crystal & space group & theory & remark & computed band gap [eV] & experimental value \\
\hline
Y2AlTeSeBr3Cl2 & C2 & HSE06 & - & 3.61 & - \\
monoclinic S₈SrTiTl₅V & P2₁ & HSE06 & - & 2.21 & - \\
monoclinic Ga₄GeNb₄O₄₈Sb₄Sc₄Ti₇ & Cm & HSE06 & - & 3.97 & - \\
cubic BN & F-43m & r2SCAN & - & 4.97 & band gap 6.4 eV (zincblende, 300 K, indirect) \\
monoclinic yttrium bismuth oxide (Y₂Bi₂O₇) & P2₁ & DD-r2SCANH with spin-orbit coupling & - & 2.94 & - \\
orthorhombic magnesium cadmium antimonide (MgCdSb₄) & F222 & r2SCAN+rVV10 & - & 0.88 & - \\
triclinic tin tungsten molybdenum oxide (SnWMo₂O₈) & P-1 & r2SCAN & - & 0.00 & - \\
orthorhombic zinc beryllium selenide (ZnBe₂Se₃) & Imm2 & G0W0 with spin-orbit coupling & - & 3.94 & - \\
hexagonal FSY & P6₃/mmc & HSE06 & - & 3.58 & - \\
tetradymite-type Sb₂SeTe₂ & - & HSE06 & without spin-orbit coupling & 0.35 & band gap 0.34 eV (296 K, optical transmission) \\
perovskite-type CdGeO₃ & - & HSE06 & - & 2.94 & - \\
orthorhombic magnesium aluminum fluoride (MgAlF₅) & Immm & DD-RSH-CAM & - & 14.29 & - \\